Simulation summary

Calculations on tetragonal Ca2CrO4 (calcium chromium oxide) in I4/mmm, #139 (spins alternating (001) planes) with PBEsol yield a lattice parameter a of 3.662 Å, a c lattice constant of 11.92 Å, a crystallographic density Dx of 4.075 g/cm3 and a mean nearest-neighbor separation of 1.985 Å.
Calculations on a sheet of VOCl with r2SCAN yield a lattice parameter a of 3.328 Å, a lattice parameter b of 3.761 Å, a mean nearest-neighbor separation of 2.103 Å, a thickness excluding van der Waals radii of 5.234 Å, a shortest Cl nearest-neighbour distance of 2.375 Å and a maximum first-shell bond length around chlorine of 2.375 Å.
With HSE06, we obtain for monoclinic zinc tungstate (at 5 GPa) a lattice parameter a of 4.655 Å, a lattice parameter b of 5.670 Å, a c lattice constant of 4.897 Å, a crystallographic density Dx of 8.048 g/cm3, a mean nearest-neighbor separation of 1.862 Å and a shortest Zn nearest-neighbour distance of 2.024 Å. Experiment gives ZnWO4 (P2/c) at ambient pressure a density of 7.87 g/cm³. Experiment gives ZnWO4 (wolframite, P2/c) a = 4.68, b = 5.712, c = 4.933 Å (powder x-ray diffraction, on the paper's own axes).
With HSE06, we obtain for cubic Ge2 O6 Pb1 Sr1 in Fm-3m, #225 (+0.75% uniaxial strain along [111]) a lattice parameter a of 7.648 Å, a crystallographic density Dx of 7.961 g/cm3, a mean nearest-neighbor separation of 2.069 Å, a shortest O nearest-neighbour distance of 1.912 Å, a maximum first-shell bond length around oxygen of 1.912 Å and a mean lateral strain ε_lat of -0.130 %.